1. Al3As2Y2(001) slab (C2/m), t_film = 7.0 Å: PET-MAD-S 1.6 (machine-learned potential) γ_surf 0.76 J/m2
2. GeN4Si2 (I-42d), In replacing Si (In(Si)), x_In = 12.5%: PBE lattice parameter a 6.702 Å, lattice parameter c 6.760 Å, average bond length at the dopant site (4 nearest neighbors) 2.088 Å, relative change in volume per atom 4.842 %
3. Cu3Au-type Cu3Pd(111) slab, t_film = 8.4 Å: PBEsol (remark: doubtful) DOS within ~0.2 eV of EF 0.341 states/eV per atom
4. ordered Al1.5In4.5S7 (Pm): optB88-vdW (remark: doubtful: it includes the strain energy of another functional's geometry) formation energy from the elements -0.79 eV atom⁻¹
5. A15 triniobium aluminide (Pm-3n), Zn replacing Al (Zn(Al)), on 1 of 8 sublattice sites: PBEsol ΔE_sub 0.77 eV
6. InSbSeTe2 (R3m): PET-OMat-S+D3(BJ) (machine-learned potential) cell volume per atom 29.1 Å3/atom
7. ordered InTe0.5Se0.5 (P63mc), 2D form, 1 ML: LDA (remark: doubtful) electron affinity (EA) 4.55 eV
8. BP (P63/mmc), neutral B vacancy, 48-atom cell, P-rich: LDA (remark: doubtful: it includes the strain energy of another functional's geometry) energy of formation 4.32 eV
9. Hf3S5Se (Cm), 2D form, 2 ML: HSE06@PBE calculated minimum vertical band gap 1.901 eV [measured: bulk Hf3S5Se (alloy, P-3m1): band gap = 1.73 eV (300 K, optical absorption edge)]
10. 4H-carborundum (P63mc): LDA (remark: doubtful: it includes the strain energy of another functional's geometry) formation energy from the elements -0.27 eV atom⁻¹ [measured: formation enthalpy = -66.6 kJ/mol (4H)]
11. Cd2STe2Zn(010) slab (Cm), t_film = 6.6 Å: PBE valence band maximum below the vacuum level 5.50 eV
12. CdI2-type magnesium dibromide: PET-OMAD-S+D3(BJ) (machine-learned potential) cell volume per atom 24.7 Å3/atom